- CeRhPb (space group P-62m): v2-sregTM largest on-site spin moment 0.008 Bohr magnetons
- La4Sn3 (space group I-43d, No. 220), neutral Sn-site vacancy (VSn), 28-atom supercell: r2SCAN+SOC mean density of states in a window of roughly ±0.4 eV centred on EF 0.798 states/eV per atom
- Cd2Zn4S3Se3 (space group Pm, No. 6), Zn-site Au (AuZn) (site 1 of 4), 1-in-8 replacement: LDA (remark: doubtful: it includes the strain energy of another functional's geometry) substitution energy E_sub 2.39 eV
- AgGeTaO5 (space group C2/c, No. 15), neutral H interstitial (H_i), 32-atom supercell: HSE06 calculated largest eigenvalue gap in the neighborhood of the Fermi level 3.812 eV, calculated energy of the lowest unoccupied state relative to the highest occupied state 0.000 eV
- Sc7NiI12 (space group R-3, No. 148), neutral I self-interstitial (I_i), 40-atom supercell: PBEsol net magnetic moment of the simulation cell (spin only) 1 Bohr magnetons, largest on-site spin moment 0.236 Bohr magnetons
- Ca6Sn2NF (space group Fm-3m, No. 225): LDA strong-absorption onset (α = 10 μm⁻¹) 0.887 eV, 589 nm reflectivity 41.60 %, index of refraction at 589 nm 3.405, imaginary part of the refractive index at 589 nm 1.979, index of refraction at 193 nm 0.874, imaginary part of the refractive index at 193 nm 1.327
- lakargiite (CaZrO3), Zr-site Ru (RuZr), 1-in-8 replacement: PBEsol net magnetic moment of the simulation cell (spin only) 2 Bohr magnetons, largest on-site spin moment 1.167 Bohr magnetons
- Mg2Cd4SeS4Te (space group Cm, No. 8): HSEsol calculated E_gap 1.71 eV
- Mg3Zr2Ga3 (space group Pmmm, No. 47), neutral Mg-site vacancy (VMg) (site 2 of 3), 32-atom supercell: PBEsol mean density of states in a window of roughly ±0.4 eV centred on EF 0.376 states/eV per atom
- Pt2NiAl4 (space group R-3m, No. 166), (10-10)-oriented surface, 6.0-Å-thick slab: HSE06 calculated E_gap 0.00 eV
- Ti4FeRh (space group P4/mmm, No. 123), (101)-oriented surface, 11.4-Å-thick slab: PBEsol mean density of states in a window of roughly ±0.2 eV centred on EF 0.920 states/eV per atom
- LaSb (space group P4/mmm, No. 123): optB86b-vdW volume 29.7 A^3/atom [expt.: LaSb (Fm-3m): volume 34.17 Å³/atom (diffraction)]
- Ga5NAs4 (space group Imm2), neutral As vacancy (site 2 of 2), 30-atom cell: HSE12s mean density of states in a window of roughly ±0.4 eV centred on EF 0.101 states/eV per atom
- Cs2Ga2As2O, (110)-oriented slab, roughly 8 angstroms thick, using the ordered phase's crystallographic axes, outermost cesium atoms replaced by rubidium: LDA electron affinity 2.42 eV
- TlIO3 (space group R3m, No. 160), neutral I-site vacancy (VI), pure-element reservoirs, 45-atom supercell: HSE06 (remark: doubtful: it includes the strain energy of another functional's geometry) E_form 4.83 eV
- ordered Ba0.5Sr0.5PtTe (space group Imm2, No. 44): SOGGA G_Hill 29.27 GPa, Hill Young's modulus EH 76.85 GPa, ω_max(Γ) of the simulation cell 180.2 1/cm, ν_VRH 0.313, longitudinal wave speed cL in a polycrystal 3.443 km/s, transverse sound velocity vt of the polycrystalline aggregate 1.798 km/s
- Nb (space group Fd-3m, No. 227), (111)-oriented surface, 11.0-Å-thick slab: vdW-DF2 workfunction 4.54 eV [expt.: Nb (bcc, Im-3m): work function 4.36 eV (single crystal, (111) face)]
- VCo6Ge6 (space group P6/mmm, No. 191), (10-11)-oriented surface, 11.2-Å-thick slab: PBEsol net magnetization 0.08 Bohr magnetons per atom
- FeCoPt (space group P-6m2, No. 187), (11-20)-oriented surface, 10.2-Å-thick slab: SCAN+rVV10 (remark: doubtful: it includes the strain energy of another functional's geometry) surface formation energy 2.31 J/m²
- CaCo2Si2, (100)-oriented slab, thickness ≈ 10 Å, Zn substituted for the outermost Co: PBEsol mean NN distance 2.428 angstrom, vertical distance between the top and bottom atoms 8.077 angstrom, separation between a replacement atom and the closest atom in the rest of the thin film 2.334 angstrom
- ordered ScSbSe1.5Te1.5 (space group Cm, No. 8), ultrathin sheet, 2L: LDA calculated lowest direct band-gap energy E_dir 0.148 eV
- Ba6IrO2 (space group C2/m), (010) surface, 6.5 Å film: HSE06 calculated E_gap 0.00 eV
- ScNbPd6 (space group P4/mmm): HSE06 mean density of states in a window of roughly ±0.4 eV centred on EF 0.291 states/eV per atom
- TlFeS2 (space group C2/m), neutral S vacancy (site 1 of 2), 32-atom cell: PBEsol (remark: doubtful: the cells may be in different spin or electronic states, so their differences needn't come from the stated change) mean density of states in a window of roughly ±0.4 eV centred on EF 0.547 states/eV per atom